Calculated properties

r²SCAN+D3(BJ) gives Cl6 Pt1 S2 (P-1, triclinic) (under 2 GPa) an electron effective mass of 0.72 m_0.

r2SCAN meta-GGA predicts that Ge4 Nb2 Sb4 Ta1 V1 (I4mm, tetragonal) has a mean atomic volume of 19 Å3/atom.

AM05 gives Co1 Pb1 S2 (P4/nmm, tetragonal) (magnetic ordering: ferromagnetic) (remark: doubtful) a max. atomic spin moment ms of 0.009 Bohr magnetons.

DFT-LDA gives CsAcTe2 (P63/mmc) a calculated band gap Eg of 1.8 eV.

DFT (PBEsol) predicts that scheelite-type LuVO4 (I41/a) (+0.8% uniaxial strain along [100]) (remark: doubtful) has a mh* (harmonic average over directions) of 1.980 m_0.

DFT (PBEsol) gives Pb1 Si5 (Fmm2, orthorhombic) (under 2 GPa) a mean atomic volume of 23 Å3/atom.

GW (G₀W₀@HSE06) gives C6H10O6 (C2, monoclinic) a calculated Eg^dir of 8.660 eV.

PET-MAD-S 1.6 (machine-learned potential) predicts that Hf2 Si4 Ta1 V1 (Pmmm, orthorhombic) (under 3 GPa) has a mean atomic volume of 16 Å3/atom.

DFT (PBEsol) predicts that Cd1 Li2 S2 Se2 Si1 (Cc, monoclinic) ((001) biaxial strain, ε = -0.75%) has a mean atomic volume of 22 Å3/atom.

As measured, C6H13ClN2 (Cmc21) has a volume of 8.37 Å³/atom (120 K, diffraction). rVV10 gives C6H13ClN2 (Cmc21) a mean atomic volume of 8 Å3/atom.

HSE06 hybrid DFT gives Au2ZnGeS4 (Pmn21) a calculated band gap Eg of 1.9 eV.

DFT (PBEsol) predicts that As2 Ce1 K3 S8 (P21/c, monoclinic) (constrained to the K3CeP2S8 lattice) has a max. atomic spin moment ms of 0.794 Bohr magnetons.

PBEsol0 predicts that Al2 Be8 Co1 Ir1 (P-4m2, tetragonal) (-0.5% uniaxial strain parallel to [100]) (remark: doubtful: the k-points may have missed a band edge, or a crossing of bands) has a calculated band gap Eg of 1.4 eV.

PET-OMat-S (machine-learned potential) gives Cu2HgSnS3Te (Cm) a mean atomic volume of 24 Å3/atom.

In the lab, BaBiO3 (orthorhombic) at ambient pressure shows a density of 7.88 g/cm³. DFT (PBEsol) predicts that simple cubic barium bismuth oxide (under 1.5 GPa) has a unit-cell parameter a of 4.345 angstrom, a ρ of 7.981 g/cm3 and a ΔV/V0 of -1.293 %.

DFT (PBEsol) predicts that Cu1 Ga1 Se1 Te1 (R3m, rhombohedral) (remark: doubtful) has a mean Fermi speed of 4.037 10⁵ m/s.

DFT (PBEsol) predicts that Cr1 Hf1 N4 Ti2 (R3m, rhombohedral) (under 6 GPa) has a mean atomic volume of 9 Å3/atom.

DFT (PBEsol) gives Ca4 Ge3 Si1 (Cm, monoclinic) a B0 of 52 GPa.

HSE06+BSE predicts that C2H4S2 (Pna21) has an Eb (lowest direct exciton) of 2.201 eV.

MACE-MPA-0 (machine-learned potential) gives ZrRu3N4 (Cmmm) a lowest q = 0 optical phonon frequency ν_opt (minus sign if imaginary) of -352.1 cm-1.

r2SCAN meta-GGA gives Cu1 O4 Sc2 (I4/mmm, tetragonal) an E_form of -2.8 eV per atom.

r2SCAN meta-GGA gives Cu2 Ni2 Rh1 Ta1 (Imm2, orthorhombic) a Debye temperature ΘD from the average sound velocity of 428.3 K.

DFT (PBEsol) gives Ag3 Br1 Cl2 Te6 (P1, triclinic) a largest Cl–ligand distance in the first coordination shell of 2.910 angstrom.

DFT-LDA predicts that Rh1 Sn4 (P3121, trigonal) ((11-20) biaxial strain, ε = +2%) has a density of states within about 0.4 eV of the Fermi energy of 0.353 states/eV per atom.

mBJ predicts that Ag1 Ga2 Na1 S4 (I-42m, tetragonal) has an electron effective mass of 0.33 m_0.

vdW-DF-C09 predicts that Ba1 Mn1 O6 W1 (P312, trigonal) has a mh* (harmonic average over directions) of 1.709 m_0 and a max. atomic spin moment ms of 2.695 Bohr magnetons.

HSE06 hybrid DFT gives SnPt3Se8 (C2/m) a calculated band gap Eg of 0.6 eV.

MACE-MPA-0+D3(BJ) (machine-learned potential) predicts that Bi1 Cu1 S1 Si1 (R3m, rhombohedral) has a mean atomic volume of 22 Å3/atom.

r2SCAN meta-GGA predicts that F6 Fe1 Pt1 (R-3, rhombohedral) has a density of states within about 0.2 eV of the Fermi energy of 0.289 states/eV per atom, a spin polarisation of the electronic states near the Fermi level of -100 % and a max. atomic spin moment ms of 4.033 Bohr magnetons.

PET-MAD-S 1.6 (machine-learned potential) gives Al1 As2 Ga7 Sb6 (Pm, monoclinic) a mean atomic volume of 27 Å3/atom.

r2SCAN meta-GGA predicts that Co1 Ga1 Mg1 (P4/nmm, tetragonal) has a mean atomic volume of 16 Å3/atom.

HSE06 hybrid DFT gives Am1 F2 O2 Rb1 (R-3m, rhombohedral) ((11-20) biaxial strain, ε = +2.25%) a max. atomic spin moment ms of 3.521 Bohr magnetons.